Computed values

AgSnP in R3m by SOGGA => hole mass (harmonic mean over directions) 0.292 m_e, shear modulus (Hill average) 16.61 GPa, Young's modulus (Hill average) 45.05 GPa, elastic constant C11 73.77 GPa, elastic constant C12 21.20 GPa
CuO in No. 216, uniaxial [110] strain of -1.2% by MS2 => calculated band gap 0.00 eV
CaZnGe in No. 194 by AM05 => energy of formation -0.51 eV per atom
LiZn2AlO4 in No. 121 by r²SCAN => calculated band gap 3.09 eV
PbCl4 in C2/c, at 3 GPa by rev-vdW-DF2 => volume 25.3 Å³ per atom
In2Al5As4P3 in No. 160 by PET-OMat-S (machine-learned potential) => elastic constant C44 32.87 GPa, Poisson's ratio (Hill average) 0.264, Vickers hardness (empirical estimate) 5.578 GPa, longitudinal speed of sound in a polycrystal 5.537 km/s, transverse speed of sound in a polycrystal 3.136 km/s, elastic Debye temperature 360.4 K
Cu2O in Pn-3m, at 4 GPa by HSE => calculated smallest direct gap 2.056 eV [experiment: Cu2O (cuprite, Pn-3m) at ambient pressure: band gap 2.17 eV]
Ta5Al in No. 65 by PET-MAD-S 1.6 (machine-learned potential) => volume 17.6 Å³ per atom
ordered CdSe0.5Te0.5 in No. 156 by r²SCAN => elastic constant C33 74.47 GPa, elastic constant C44 11.82 GPa, Poisson's ratio (Hill average) 0.355, longitudinal speed of sound in a polycrystal 3.352 km/s, transverse speed of sound in a polycrystal 1.589 km/s, elastic Debye temperature 167.6 K
In3GaAsSb3 in R3m by LDA => lowest optical phonon at the zone centre (negative if imaginary) 29.62 cm⁻¹
KSbS2 in No. 15, uniaxial [010] strain of +0.75% by r²SCAN (remark: without LO-TO splitting) => top optical phonon 335 cm⁻¹
AlB3N4 in No. 115 by G0W0+BSE => refractive index at 589 nm with excitons 2.151
SiS2F5 in No. 12 by GAM (remark: doubtful: it includes the strain energy of another functional's geometry) => energy of formation -2.01 eV per atom
Pt3SSe2Te3 in No. 156 by HSE06+D3(BJ) (remark: without LO-TO splitting) => top optical phonon 299 cm⁻¹
Ba3SrN4I2 in P1 by r²SCAN => lattice constant a 4.397 Å, lattice constant b 7.300 Å, lattice constant c 8.607 Å, density 5.118 g/cm³, mean distance to the nearest neighbour 2.226 Å
Ga2NP in No. 160, +2% strain along the [1-100] axis, no transverse cell relaxation by r²SCAN => density of states within about 0.2 eV of the Fermi level 0.058 states/eV per atom, energy relative to the unstrained cell 3.672 meV/atom, uniaxial stress, positive in tension 3.713 GPa